compound  symmetry  system  experiment  method  remark  result
manganese gold oxide (MnAuO3)  P21/m  (100) slab, 13.3 Å thick film  -  DFT-HSE06  not the ground state  largest spin moment on one atom 3.459 μB
neodymium tritelluride  Cmcm  freestanding sheet, thickness of 2 layers  -  HSE06+D3(BJ)  -  largest spin moment on one atom 2.876 μB
Nb2Cu3Al  P63/mmc  (10-10) surface, 4.3 Å film  -  r2SCAN+D3(BJ)  doubtful: a missing or small moment may come from starting with too little spin, or none  largest spin moment on one atom 0.000 μB
NiC2N2SeS  Cm  -  -  PBEsol+SOC  -  largest spin moment on one atom 1.258 μB; largest orbital moment on one atom, in size 0.100 μB
gadolinium chromite  Pnma  (001) slab, 10.5 Å thick film  -  DFT-HSE06  not the ground state  largest spin moment on one atom 6.942 μB
tantalum tungsten vanadium sulfide (Ta2WVS8)  P3m1  neutral v_Ta defect (site 2 of 2), supercell of 36 atoms  -  HSE06+D3(BJ)  -  largest spin moment on one atom 1.208 μB
H4MnPO5F  P-1  -  -  r2SCAN+rVV10  -  largest spin moment on one atom 4.425 μB
ordered Mg0.25Zn0.75O  Pmc21  P_O defect (site 3 of 4), 1 of 16 replaced  -  DFT-r2SCAN  -  largest spin moment on one atom 0.327 μB
tantalum vanadium oxide (TaVO5)  Pnma  Ge_O defect (site 3 of 4), 1 of 20 replaced  -  DD-RSH-CAM  doubtful: differences from other cells or methods may come from unequal k-meshes, smearings or other settings  largest spin moment on one atom 1.607 μB
strontium chromium fluoride (SrCrF4)  I4/mcm  -  -  LAK  -  largest spin moment on one atom 3.704 μB
RbGeVCl6  P312  (11-20) surface, 13.0 Å film  -  DFT (LDA)  -  largest spin moment on one atom 2.075 μB
karrooite (MgTi2O5)  Cmcm  V substituting for Mg, 1 in 6  -  r2SCAN+D3(BJ)-ATM  doubtful: differences from other cells or methods may come from unequal k-meshes, smearings or other settings  largest spin moment on one atom 1.575 μB
IrAu5  P-1  -  -  DFT-PBEsol  doubtful  largest spin moment on one atom 0.141 μB
strontium vanadium oxide (SrV3O7)  Pmmn  -  -  DFT-r2SCAN  -  largest spin moment on one atom 0.779 μB
barium osmium iron oxide (BaOsFeO6)  P312  -  -  DFT-HSE06  doubtful: the run may have ended in a false, metastable or unconverged electronic or spin state  largest spin moment on one atom 1.244 μB
Mg5CuO6  C2/m  -  -  PBEsol+U  -  largest spin moment on one atom 0.737 μB
BaVSn2F8  P-1  (110) surface, 10.4 Å film  -  DFT-PBEsol  -  largest spin moment on one atom 2.215 μB
Ba2CuSi2O7  P-421m  -  -  PBEsol+U+D3(BJ)  -  largest spin moment on one atom 0.721 μB
D019 Co3Pt  P63/mmc  (0001) slab, 8.2 Å thick film  -  DFT (LDA)  -  largest spin moment on one atom 1.758 μB
nickel tungstate  P21/c  -  NiWO4 (P2/c): ordered moment 2.25 μB (for Ni, by neutron diffraction, on a single crystal)  HSEsol  -  largest spin moment on one atom 1.709 μB
molybdenum manganese arsenide (MoMnAs)  F-43m  (110) slab, 9.9 Å thick film  -  DFT-PBEsol  -  largest spin moment on one atom 1.339 μB
Tl2CrF6  P-3m1  (11-20) surface, 8.7 Å film  -  HISS  -  largest spin moment on one atom 1.756 μB
Ti4Pt4GeSi3  R3m  neutral V_Ti defect (site 1 of 4), supercell of 36 atoms  -  r2SCAN+rVV10  -  largest spin moment on one atom 0.152 μB
magnesium chromium gallium sulfide (Mg2Cr3GaS8)  R-3m  -  -  DFT (LDA)  not the ground state  largest spin moment on one atom 2.857 μB
thallium nickel gallium fluoride (TlNiGaF6)  P312  (11-20) slab, 7.8 Å thick film  -  DFT-r2SCAN  -  largest spin moment on one atom 1.756 μB
potassium manganese rhenium fluoride (K2MnReF12)  R-3m  -  -  MS-PBEl  -  largest spin moment on one atom 2.713 μB
Rh-Co-Ga compound Rh4CoGa5  P4/mmm  (110) slab, 6.3 Å thick film  -  DFT-r2SCAN  doubtful  largest spin moment on one atom 1.156 μB
wurtzite AlN  P63mc  Ir substituting for Al, 1 in 24  -  r2SCAN50  doubtful: differences from other cells or methods may come from unequal k-meshes, smearings or other settings  largest spin moment on one atom 1.091 μB
rutile VO2  P42/mnm  -  -  HISS  -  largest spin moment on one atom 0.878 μB
yttrium iron fluoride (YFeF6)  C2/m  (100) slab, 7.9 Å thick film  -  HISS  -  largest spin moment on one atom 4.336 μB
cobalt aluminum sulfide (CoAl2S4)  I41/amd  -  -  r2SCAN+rVV10  not the ground state  largest spin moment on one atom 2.419 μB
gadolinium oxytelluride  I4/mmm  -  -  DFT-PBEsol  -  largest spin moment on one atom 6.772 μB